Formula; Symmetry; System; Theory; Remark; Result; observed
trigonal HfSnPtTe6; No. 156; at 4.5 GPa; HSEsol; -; electronic density of states near the Fermi level (within about 0.2 eV) 0.257 states/eV per atom; -
orthorhombic Hf3AlN2; No. 71; -; PBEsol; -; electronic density of states near the Fermi level (within about 0.2 eV) 0.296 states/eV per atom; -
B20 MnGe; -; spins parallel; rMGGAC; -; "electronic density of states near the Fermi level (within about 0.2 eV) 0.429 states/eV per atom; spin polarisation near the Fermi level -8.04 %; largest local spin magnetic moment μ_spin 2.777 Bohr magnetons"; MnGe (P213): ordered moment = 1.81 μB (for Mn, in a model of a helix of constant moment, at 1.8 K, by neutron diffraction, on a powder)
cubic Ga4PBi3; No. 215; -; SCAN; -; electronic density of states near the Fermi level (within about 0.2 eV) 0.081 states/eV per atom; -
hexagonal Sn4AlC2Se; No. 187; -; rSCAN; -; electronic density of states near the Fermi level (within about 0.2 eV) 0.292 states/eV per atom; -
ZrNbSi2Bi2; P4mm; +2.4% uniaxial strain along [001], other dimensions held; vdW-DF-cx; doubtful; electronic density of states near the Fermi level (within about 0.2 eV) 0.315 states/eV per atom; -
hexagonal ZrNiSi; No. 189; -; r2SCAN; -; electronic density of states near the Fermi level (within about 0.2 eV) 0.492 states/eV per atom; -
D03 Cu3Al; -; +1.5% biaxial strain in the (110) plane; PBEsol; -; "electronic density of states near the Fermi level (within about 0.2 eV) 0.268 states/eV per atom; mean magnitude of the group velocity on the Fermi surface 11.72 10⁵ m/s; E(ε) − E(0) 4.714 meV per atom; mean in-plane stress (negative in compression) 4.317 GPa"; -